Task: estimate the DFT-PBEsol result for HfNi<sub>2</sub>Ga intermetallic (No. 71).
Answer: D(E) averaged from about 0.4 eV below to about 0.4 eV above E<sub>F</sub> 0.649 states/eV per atom and Γ-point frequency of the computational cell's topmost phonon branch 205.3 cm^-1

Q: What does DFT-r2SCAN give for MoInO4 (Cmmm)?
A: The harmonic mean of the directional hole effective masses is 1.457 m0.

Task: estimate the DFT-PBEsol result for Si<sub>2</sub>CGe (No. 115) (pressure: 7.5 GPa).
Answer: basal-plane resistivity scaling figure of merit (ρ<sub>0λ</sub>) 15.41 10⁻¹⁶ Ω m² and ρ × λ parallel to the c axis 43.05 10⁻¹⁶ Ω m²

Q: What does SOGGA give for the potassium lithium tin selenide K<sub>2</sub>Li<sub>2</sub>SnSe<sub>4</sub> (No. 12)?
A: The lowest optical-branch frequency at the BZ center (negative for an imaginary mode) is 73.09 cm^-1.

Q: What does PBEsol+SOC give for Nb2Co3Pd (C2) (remark: doubtful: the cell and its end members may not have kept one structure)?
A: The mixing enthalpy with respect to Immm NbPd<sub>2</sub> and Immm NbCo<sub>2</sub> is 65.89 meV per atom.

Q: What does DFT-PBEsol give for Nb<sub>3</sub>W<sub>5</sub> intermetallic (No. 5)?
A: The intrinsic resistivity at 300 K is 4.5 μΩ·cm.

Task: estimate the DFT-r2SCAN result for the beryllium zinc sulfide BeZnS<sub>2</sub> (No. 115) (+1.5% uniaxial strain parallel to [001]).
Answer: energy relative to the unstrained structure 0.871 meV per atom and stress along the uniaxial loading direction (positive for tension) 1.282 GPa

Q: What does optB88-vdW give for the calcium aluminum silicide Ca<sub>2</sub>AlSi<sub>3</sub> (No. 44)?
A: The calculated VBM–CBM gap is 0.00 eV.

Task: estimate the optB88-vdW result for PtAl<sub>7</sub> intermetallic (No. 10).
Answer: calculated VBM–CBM gap 0.00 eV

In experiments on TaP (I41md), the highest zone-centre phonon is 411 cm⁻¹ (single crystal, Raman at room temperature).
Q: What does DFT (LDA) give for tantalum phosphide (No. 109) (remark: without LO-TO splitting)?
A: The top zone-centre optical mode is 415 cm^-1.

Task: estimate the r2SCAN+rVV10 result for the calcium lead iodide CaPb<sub>2</sub>I<sub>6</sub> (No. 12).
Answer: theoretical density 5.362 g/cm3, ⟨d<sub>NN</sub>⟩ 3.179 Å, a-axis length 16.12 Å, lattice parameter b 4.527 Å, c 10.57 Å and angle between the a and c axes of the conventional cell 102.4 °

Task: estimate the DFT-PBEsol result for ZrHf<sub>2</sub>Ru intermetallic (No. 99) (lattice fixed to that of ZrTa<sub>2</sub>Ru).
Answer: intrinsic resistivity at 300 K 27.1 μΩ·cm